zinc-blende magnesium selenide by PBE -> density 3.189 g/cm³, mean distance to the nearest neighbour 2.595 Å, lattice constant a 5.992 Å, shortest distance from Mg to another atom 2.595 Å [experiment: MgSe (phase not stated): density 4.21 g/cm³]
HZO (P-4m2), -2% equibiaxial strain in (001) by PBEsol (remark: without LO-TO splitting) -> highest zone-center phonon frequency 698 cm⁻¹
AlBP2 (P-6m2), fixed AlBAs2 cell by LDA -> density of states within about 0.4 eV of the Fermi level 0.395 states/eV per atom
SnTi2O6 (C222) by SevenNet-0 (machine-learned potential) -> volume 21.4 Å³ per atom
MgSnS3 (R3m), on the lattice of MnSnS3 by rev-vdW-DF2 -> calculated band gap 0.00 eV
Al5P3As2 (I-4m2) by PBEsol -> bulk modulus 81 GPa
ZrTiSi2 (Pmmn) by rSCAN -> density of states within about 0.2 eV of the Fermi level 0.371 states/eV per atom
willemite-II silicon nitride, ε_biax = +3% in the (001) plane, all other strains zero by r2SCAN+rVV10 -> calculated smallest direct gap 4.612 eV [experiment: unstrained Si3N4 (cubic spinel, Fd-3m): band gap 4.8 eV (powder, soft X-ray absorption and emission spectroscopy)]
Fe3IrNi2B6 (Amm2) by PBE -> formation energy -0.28 eV per atom
TaV2MoCN3 (P3m1), +2.4% biaxial strain in the (0001) plane by PBE -> density of states at the Fermi level 0.307 states/eV per atom, energy relative to the unstrained cell 21.74 meV/atom, mean in-plane stress, positive in tension 14.16 GPa
Ru3MnO8 (C2/m), -1.5% biaxial strain in the (001) plane by PBE -> net magnetic moment 0.13 μB per atom
LaGdCr2O6 (P4/mmm) by PBE+U -> largest spin moment on one atom 6.850 μB
Fe5Co3Mn2 (P4/mmm) by PET-OMat-S (machine-learned potential) -> bulk modulus 182 GPa
CsCl-type TaW by RPBE -> density of states within about 0.2 eV of the Fermi level 0.698 states/eV per atom, mean Fermi velocity 7.013 10⁵ m/s
InScO3 (R32) by MACE-MPA-0+D3(BJ) (machine-learned potential) (remark: without LO-TO splitting) -> highest zone-center phonon frequency 606 cm⁻¹
MoSeTe (R3m) by PBE+D3(BJ) (remark: without LO-TO splitting) -> highest zone-center phonon frequency 316 cm⁻¹
W2MoS6 (Cm), -1.2% equibiaxial strain in (001) by GFN1-xTB (tight binding) -> mean electron effective mass 0.83 electron masses
bismuth selenide, 2D sheet, ε_biax = +1% in plane by PBE -> lowest optical phonon at the zone centre (negative if imaginary) 36.71 cm⁻¹
KY2AgO4 (C2/m), -0.8% biaxial strain in the (010) plane by PET-MAD-S 1.6 (machine-learned potential) -> volume 15.0 Å³ per atom
Sr4ICl7 (Pm) by LDA -> bulk modulus 46 GPa
monoclinic hafnium oxide, -3% strain applied along the [010] axis by PBE -> volume 11.6 Å³ per atom [experiment: unstrained HfO2 (P21/c): volume 11.53 Å³/atom (diffraction)]
PtHgIn (P3m1), P3m1 site ordering, fraction of unlike pairs = 33% by LAK (remark: doubtful: it includes the strain energy of another functional's geometry) -> energy relative to the P3m1 order with 67% unlike pairs -30.68 meV/atom
Sr2SbNbO6 (P4/mmm) by PBE -> bulk modulus 117 GPa
Cu2ZnSnO4 (P-3m1) by PBEsol -> density of states within about 0.2 eV of the Fermi level 0.578 states/eV per atom